First-principles data

PBE+D3 gives an isolated sheet of Sb2Se3 in Pnma (2 layers) an electron affinity (EA) of 4.4 eV. Experimentally, Sb2Se3 (Pnma) has an electron affinity of 4.15 eV.
optB88-vdW gives the (010) AlGa3As2P2 surface in Cm (9.8 Å film) an electron affinity (EA) of 4.4 eV.
RPBE predicts that the (010) ordered Hf0.5Ti0.5Se2 surface in P21/m (7.7 Å film) has an electron affinity (EA) of 5.0 eV.
PBEsol gives the (001) surface of alpha-Sn in Fd-3m (16.3 Å film, hydrogen-capped) an electron affinity (EA) of 4.5 eV.
optB88-vdW gives an isolated sheet of α-GeSe (2 layers) an electron affinity (EA) of 3.8 eV. In experiments on GeSe (Pnma), the electron affinity is 4.27 eV (ionisation energy less the band gap).
PBE+D3(BJ) gives an isolated sheet of ordered GaSe0.875S0.125 in Cm (1 layer) (remark: doubtful) an electron affinity (EA) of 3.9 eV.
HSE06@PBE gives a sheet of tetragonal BiOCl in P4/nmm (3 layers) an electron affinity (EA) of 4.6 eV.
WC predicts that the (100) Al3P2As surface in Imm2 (11.8 Å film) has an electron affinity (EA) of 4.5 eV.
LDA predicts that an isolated sheet of SiH in P-3m1 (5 layers) has an electron affinity (EA) of 3.3 eV.
HSEsol gives the (100) VTaO5 surface in Pmn21 (3.8 Å film) an electron affinity (EA) of 4.4 eV.
optB88-vdW predicts that an isolated sheet of WSTe in R3m (1 layer) (remark: doubtful) has an electron affinity (EA) of 3.3 eV.
rSCAN predicts that an isolated sheet of 2H-WTe2 (2 layers) has an electron affinity (EA) of 3.8 eV.
r2SCAN+D3(BJ)+SOC predicts that an isolated sheet of ordered HfS1.5Se0.5 in Cm (3 layers) has an electron affinity (EA) of 5.1 eV.
PBE gives the (010) ordered Sn0.5Ge0.5O2 surface in P21/c (4.7 Å film) an electron affinity (EA) of 6.2 eV.
r²SCAN gives the (11-20) Al2NP surface in P3m1 (7.0 Å film) an electron affinity (EA) of 3.6 eV.
r²SCAN predicts that a (100) film of ZrO2 (about 7 Å thick) has an electron affinity (EA) of 3.8 eV.
r²SCAN predicts that an isolated sheet of FeMgClI3 (remark: doubtful) has an electron affinity (EA) of 5.0 eV.
r2SCAN+rVV10 predicts that the (0001) quartz-type GeO2 surface (11.6 Å film) has an electron affinity (EA) of 4.9 eV.
PBE+D3(BJ) gives the (11-20) ordered Hg0.25Zn0.75S surface in P3m1 (9.6 Å film) an electron affinity (EA) of 4.1 eV.
PBEsol gives the point defect v_{S}× in a sheet of Sb2SSeTe (35-atom cell) (remark: doubtful) an electron affinity (EA) of 4.8 eV.
PBE gives the (11-20) ordered Ga0.75Al0.25As surface in P3m1 (10.1 Å film) an electron affinity (EA) of 3.9 eV.
PBE gives the (11-20) surface of ZnHgSTe in R3m (6.5 Å film) an electron affinity (EA) of 4.4 eV.
PBE gives the (11-20) BiNaTe2 surface in R-3m (9.0 Å film) an electron affinity (EA) of 3.7 eV.
r²SCAN gives the (11-20) Ga3InAs2Sb2 surface in P3m1 (10.7 Å film) an electron affinity (EA) of 4.0 eV.